{"compound": "Sr4HfZr3O12", "space_group": "P4/m", "method": "PBE", "remark": "doubtful: it includes the strain energy of another functional's geometry", "E_form [eV atom⁻¹]": -3.3}
{"compound": "WPCl", "system": "2D sheet", "method": "HSE06", "calculated largest spacing between adjacent energy levels near the Fermi level [eV]": 1.624, "calculated ε(lowest unoccupied) − ε(highest occupied) [eV]": 1.624}
{"compound": "PdNi (001) surface", "space_group": "C2/m", "system": "t_film = 17.3 Å", "method": "LDA", "work function φ [eV]": 5.2}
{"compound": "Cu", "method": "r2SCAN+D3(BJ)", "N(E) within ~0.2 eV of EF [states/eV per atom]": 0.281, "Fermi velocity averaged over the Fermi surface [10⁵ m/s]": 11.56}
{"compound": "CaFCl (11-20) surface", "space_group": "P63/mmc", "system": "t_film = 7.9 Å", "method": "r2SCAN", "⟨dNN⟩ [Å]": 2.412, "z_max − z_min of the slab's atomic positions [Å]": 6.236, "shortest interatomic contact [Å]": 2.120}
{"compound": "AlBP2", "space_group": "P-4m2", "method": "WC", "remark": "doubtful: it includes the strain energy of another functional's geometry", "mixing energy relative to BP and AlP in the F-43m structure [meV atom⁻¹]": 260.3}
{"compound": "CdHgSSe (11-20) surface", "space_group": "R3m", "system": "t_film = 4.2 Å", "method": "PET-OMat-S (machine-learned potential)", "surface energy [J m-2]": 0.2}
{"compound": "Si4C", "space_group": "I-4m2", "system": "(100) surface, 5.3 Å film", "method": "PBEsol", "remark": "doubtful: the cells may differ in a second way, such as a distortion that only some of them made, so their differences needn't come from the stated change", "surface energy [J m-2]": 1.4}
{"compound": "TiO2(B)", "space_group": "C2/m", "system": "(100) surface, 17.5 Å film", "measured": "TiO2 (TiO2 (B), C2/m): band gap = 3.0 eV (n-type)", "method": "BLYP", "calculated electronic band gap [eV]": 2.8}
{"compound": "YSc", "space_group": "P-6m2", "method": "PBE", "remark": "doubtful: it includes the strain energy of another functional's geometry", "E_form [eV atom⁻¹]": 0.1}
{"compound": "W2MoSi6 (001) surface", "space_group": "C222", "system": "t_film = 13.2 Å", "method": "PBE", "remark": "doubtful: it includes the strain energy of another functional's geometry", "surface energy [J m-2]": 2.0}
{"compound": "Co3Ni2Si10", "space_group": "C2/m", "system": "(100) surface, 10.8 Å film", "method": "PET-OMat-S (machine-learned potential)", "surface energy [J m-2]": 1.7}
{"compound": "perovskite BaZrS3 (100) surface", "system": "t_film = 7.1 Å", "measured": "bulk BaZrS3 (Pnma): band gap = 1.94 eV (powder)", "method": "PBEsol", "calculated direct gap Eg,dir [eV]": 1.572}
{"compound": "Cr6Cu2CN", "space_group": "Fm-3m", "method": "PBEsol", "remark": "doubtful: the cell and its end members may not have kept one structure", "mixing energy relative to Cr3CuN and Cr3CuC in the Pm-3m structure [meV atom⁻¹]": 1.810}
{"compound": "CdZnGeO4", "space_group": "Pmma", "method": "MACE-MPA-0 (machine-learned potential)", "volume per atom [Å³/atom]": 12}
{"compound": "K2Hg2BiSb", "space_group": "P-6m2", "system": "neutral antisite Hg on the Bi sublattice (HgBi), 24-atom host supercell", "method": "HSE06+D3(BJ)", "remark": "doubtful: the step to a band edge, which was taken from another method's bands, may not hold here", "calculated ε(lowest unoccupied) − ε(highest occupied) [eV]": 0.000}
{"compound": "NbMo2CN2", "space_group": "P3m1", "system": "neutral native N interstitial (N_i), 24-atom host supercell", "method": "PBE", "maximum host-atom displacement [Å]": 0.517}
{"compound": "hexagonal close-packed Ni (0001) surface", "system": "t_film = 6.1 Å", "measured": "Ni (fcc, Fm-3m): mean surface energy = 2.27 J/m² (value for 0 K)", "method": "PET-OMat-S (machine-learned potential)", "surface energy [J m-2]": 2.0}
{"compound": "Sc4AlGaN6", "space_group": "Cm", "method": "revPBE", "electron band mass [mₑ]": 0.57}
{"compound": "SiSSe", "space_group": "P3m1", "method": "PBE+D3(BJ)", "volume per atom [Å³/atom]": 19}
{"compound": "ordered TiSi0.5Ge0.5", "space_group": "P2/m", "system": "Ge-site Ga (GaGe), +1.5% biaxial strain in the (001) plane (indexed on the ordered cell), 1 in 6", "method": "PBE", "remark": "doubtful: it includes the strain energy of another functional's geometry", "ΔE_sub [eV]": -0.1}
{"compound": "Ag2GeS3 (100) surface", "space_group": "Cmc21", "system": "t_film = 17.5 Å", "method": "PBEsol", "surface energy [J m-2]": 0.2}
{"compound": "KSbS2 (001) surface", "space_group": "C2/c", "system": "t_film = 5.8 Å", "method": "r2SCAN", "⟨dNN⟩ [Å]": 2.602, "z_max − z_min of the slab's atomic positions [Å]": 3.153, "shortest interatomic contact [Å]": 2.342}
{"compound": "β-NaFeO2-type MgSiN2 (010) surface", "system": "t_film = 16.2 Å", "method": "HSE06@PBE", "CBM depth below vacuum [eV]": 2.1}
{"compound": "HfN (10-10) surface", "space_group": "P63/mmc", "system": "t_film = 8.2 Å", "method": "rVV10", "remark": "doubtful: it includes the strain energy of another functional's geometry", "surface energy [J m-2]": 2.3}
{"compound": "SnCuO2", "space_group": "P4mm", "system": "2D sheet, 1L", "method": "r2SCAN", "remark": "doubtful", "N(E) within ~0.2 eV of EF [states/eV per atom]": 0.226}
{"compound": "2H-TaS2", "space_group": "P63/mmc", "system": "sheet, 1 layer", "measured": "TaS2 (P63/mmc): work function = 5.6 eV", "method": "r2SCAN+rVV10", "work function φ [eV]": 6.1}
{"compound": "MoNbS4", "space_group": "P-6m2", "system": "neutral vacancy on the S sublattice (VS) (next to 3 Nb), 24-atom cell, chemical potentials of the pure elements", "method": "r2SCAN", "remark": "doubtful: it includes the strain energy of another functional's geometry", "formation energy E_f [eV]": 2.3}
{"compound": "La2Pd3IrGe4", "space_group": "P4mm", "system": "Ge-site Zn (ZnGe) (next to 2 Ir and 2 Pd), 25% Zn doping", "method": "PBE", "unit cell dimension a [Å]": 4.401, "c-axis length [Å]": 10.14, "average distance from the dopant site to its 4 nearest neighbors [Å]": 2.549, "relative variation of the volume per atom [%]": -0.137}
{"compound": "BeCd4Se2Te3", "space_group": "Cm", "method": "PBEsol", "directionally averaged hole effective mass (harmonic mean) [mₑ]": 0.203}
{"compound": "MnFe2CoNi2", "space_group": "P2/m", "method": "LDA", "N(E) within ~0.2 eV of EF [states/eV per atom]": 0.932, "spin polarization near the Fermi level [%]": -40.27, "maximum atom-resolved spin moment [μ_B]": 3.030}
{"compound": "α-GeSe", "space_group": "Pnma", "system": "sheet, 1 layer", "measured": "GeSe (orthorhombic layered, Pnma): ionisation energy = 5.48 eV (XPS)", "method": "RPBE", "ionisation energy [eV]": 4.4}